First-principles data

At the MS1 level, Al2InLaN4 in I-4, No. 82 (lattice parameters set to YInAl2N4 values) shows a theoretical minimum direct band gap of 1.729 eV.
At the PBEsol level, CdSe4TeZn4 in R3m, No. 160 (under biaxial strain of -0.8% in the (11-20) plane) shows an E_strain of 0.964 meV/atom and an average in-plane normal stress (+ tensile, − compressive) of -0.820 GPa.
At the HSE12 level, Au2In2Y in I4/mmm, No. 139 shows a theoretical energy band gap of 0.00 eV.
At the r2SCAN+D3(BJ)-ATM level, CdK2S4Sn in I-4, No. 82 shows a mean electronic dielectric constant ε∞ of 4.247, an isotropically averaged refractive index n(λ → ∞) of 2.061 and a birefringence n∥ − n⊥ relative to the optic axis of -0.102.
At the PBEsol level, BHfSTi in R3m, No. 160 shows an elastic constant C13 of 89.07 GPa, an elastic constant C33 of 320.8 GPa, an elastic constant C44 of 136.2 GPa, a Drude ħω_p (rms average over x, y and z) of 3.671 eV, an in-plane Drude plasma frequency of 4.205 eV and a Drude plasma frequency for light polarized along c of 2.254 eV.
At the r²SCAN level, Be2Cd3S4Te in R3m, No. 160 (remark: without LO-TO splitting) shows a highest-frequency Γ mode without LO–TO splitting of 620 cm-1.
According to PET-OMAD-S (machine-learned potential), Ag2ZnSnS4 (silver zinc tin sulfide) in I-42m, No. 121 (under biaxial strain of +1% in the (001) plane) has an E_strain of 0.788 meV/atom and an average in-plane normal stress (+ tensile, − compressive) of 0.546 GPa.
At the Tersoff (force field) level, 15R-silicon carbide in R3m, No. 160 (uniaxial strain ε = +1.6% along [11-20]) shows a volume of 10.5 A^3/atom. Experimentally, unstrained SiC (P3m1) has a volume of 10.34 Å³/atom (diffraction).
According to r²SCAN, TaNbMoNi in F-43m (on the lattice of TaNbMoRh) has a density of states within about 0.2 eV of the Fermi energy of 1.057 states/eV per atom, an average band velocity magnitude at EF of 2.953 10⁵ m/s, a spin polarisation in the vicinity of the Fermi level of -11.10 %, a maximum local spin moment of 0.571 μ_B, a Drude ħω_p (rms average over x, y and z) of 4.625 eV and a ρ0λ averaged over transport directions of 8.911 10⁻¹⁶ Ω m².
According to HISS, As4Ga5In2P3 in R3m, No. 160 has a theoretical energy band gap of 1.74 eV.
According to PBEsol, KLiNaP in R3m, No. 160 has a bulk modulus K of 18 GPa.
At the r2SCAN+SOC level, Cu2GaInS2Se2 in Fmm2, No. 42 shows a hole conductivity effective mass (directional harmonic mean) of 0.257 m0 and a mixing energy relative to Cu2InGaS4 and Cu2InGaSe4 in the I-42m structure of 7.132 meV/atom.
At the r²SCAN level, ordered SrS0.5Se0.5 in P4/mmm, No. 123 (-2.25% biaxial strain parallel to (110), zero out-of-plane strain) shows an E_strain of 13.45 meV/atom and an average in-plane normal stress (+ tensile, − compressive) of -3.357 GPa.
According to HSE12s, F4N2Ta in P-1, No. 2 (+3% [001] uniaxial strain, lateral dimensions fixed) has a density of states within about 0.2 eV of the Fermi energy of 0.672 states/eV per atom.
At the PBEsol level, PdSe3Te2 in Pm, No. 6 shows a volume of 24.1 A^3/atom.
At the r2SCAN+D3(BJ) level, TiPt2Se5Te in Cm (at 6 GPa) shows a density of states within about 0.2 eV of the Fermi energy of 0.158 states/eV per atom.